Simulation summary

Compound	Space group	System	Method	Remark	Result	experiment
TiO2	P4_2/nmc, #137	-	GLLB-SC	-	calculated band gap 4.6 eV	TiO2 (TiO2(B)): band gap 3.0 eV (n-type)
BaBi3	Pm-3m, #221	-	DFT-PBEsol	-	calculated band gap 0.0 eV	-
HfZr2NbO8	I-4, #82	-	DFT-PBEsol	-	volume 11 Å³ per atom	-
K4NiAu6Pb2	R-3m, #166	-	DFT-PBE	-	formation energy -0.2 eV per atom	-
Na3GaF6	Fm-3m	-	SCAN	doubtful	hole mass (harmonic mean over directions) 3.217 m_e	-
Tl	P63/mmc	+1% biaxial strain in the (0001) plane	PET-OMAD-S (machine-learned potential)	without LO-TO splitting	highest zone-center phonon 81 cm⁻¹	-
Na4CuPdF8	P-1, #2	-	DFT-PBEsol	-	volume 13 Å³ per atom	-
anatase-type SnO2	I41/amd	-	DFT-PBE	-	lowest optical phonon at the zone centre (negative if imaginary) 132.6 cm⁻¹	-
BaSrZr2O6	I-42m	-	rigid-ion Morse (force field)	-	bulk modulus 158 GPa	-
HgSnSeTe	R3m, #160	-	SCAN	-	density of states within about 0.2 eV of the Fermi level 0.394 states/eV per atom	-
CrPS4	C2/m, #12	(001)-plane biaxial strain: -2.25%, cell clamped out of plane	RPBE	-	largest spin moment on one atom 2.627 μB	unstrained CrPS4 (C2/m): ordered moment 2.8 μB (for Cr, 3 K, neutron powder diffraction)
Zr10Al3P3	P-62m, #189	-	DFT-PBEsol	doubtful: it includes the strain energy of another functional's geometry	formation energy -0.8 eV per atom	-